First-principles data

- NaO (space group C2/m): PET-OMat-S+D3(BJ) (machine-learned potential) mean atomic volume 13.6 Å³ per atom [observed: NaO (P-62m): volume 12.40 Å³/atom (diffraction)]
- rhombohedral Cd3Mg2SSe4 (space group No. 160), +0.75% (0001) biaxial strain: PET-MAD-S 1.6 (machine-learned potential) mean atomic volume 27.3 Å³ per atom
- cubic AlIrV6 (space group No. 200): DFT-HSE06 mean atomic volume 13.3 Å³ per atom
- Zr2SSe2Te (space group Pm): vdW-DF3-opt2 mean atomic volume 26.0 Å³ per atom
- tetragonal MgBa2S2Br2 (space group No. 139): rev-vdW-DF2 mean atomic volume 29.9 Å³ per atom
- monoclinic As2Se2IBr (space group No. 6): rVV10 mean atomic volume 29.1 Å³ per atom
- trigonal ZrPtSe3Te (space group No. 156): r2SCAN+rVV10 mean atomic volume 24.6 Å³ per atom
- orthorhombic SnCdPAs (space group No. 24): DFT-r2SCAN mean atomic volume 26.9 Å³ per atom
- tetragonal tungsten diselenide (space group No. 136): DFT-r2SCAN mean atomic volume 21.4 Å³ per atom [observed: WSe2 (P63/mmc): volume 20.26 Å³/atom (diffraction)]
- hexagonal In2Sb (space group No. 194): DFT-r2SCAN mean atomic volume 27.2 Å³ per atom
- orthorhombic Au5Ni (space group No. 65): DFT-HSE06 mean atomic volume 16.4 Å³ per atom
- PdRhO2 delafossite: DFT-r2SCAN mean atomic volume 12.0 Å³ per atom
- Ca3SnTe4 (space group Pm-3m): DFT-PBEsol mean atomic volume 31.4 Å³ per atom
- Cu2CdSiS4 (space group I-42m): MACE-MPA-0+D3(BJ) (machine-learned potential) mean atomic volume 18.8 Å³ per atom [observed: Cu2CdSiS4 (Pmn21): volume 19.24 Å³/atom (diffraction)]
- orthorhombic V2TiC2 (space group No. 71): GAM mean atomic volume 10.8 Å³ per atom
- orthorhombic dicobalt carbide (space group No. 58): MS-B86bl mean atomic volume 8.9 Å³ per atom [observed: volume 9.38 Å³/atom (diffraction)]
- trigonal VSnAsO6 (space group No. 149): DFT-HSE06 (remark: not the ground state) mean atomic volume 10.3 Å³ per atom
- InGa3N3As (space group P3m1): SevenNet-l3i5 (machine-learned potential) mean atomic volume 15.2 Å³ per atom
- KYS2 (space group R3m): DFT-PBEsol mean atomic volume 25.3 Å³ per atom [observed: KYS2 (R-3m): volume 25.54 Å³/atom (293 K, diffraction)]
- trigonal InAl5As6 (space group No. 162), uniaxial [1-100] strain of -2%: DFT-PBEsol mean atomic volume 18.8 Å³ per atom
- rhombohedral BiAgLi2Br6 (space group No. 146): PET-MAD-S 1.6+D3(BJ) (machine-learned potential) mean atomic volume 26.5 Å³ per atom
- Ir5Au (space group P4/mmm): DFT (LDA) mean atomic volume 14.4 Å³ per atom
- trigonal InCdTlBr6 (space group No. 149): DFT (LDA) (remark: doubtful: it relaxed to a cell whose proportions differ from the given one's by over 8%) mean atomic volume 30.5 Å³ per atom
- tetragonal Cr5V3 (space group No. 123): AM05 mean atomic volume 11.7 Å³ per atom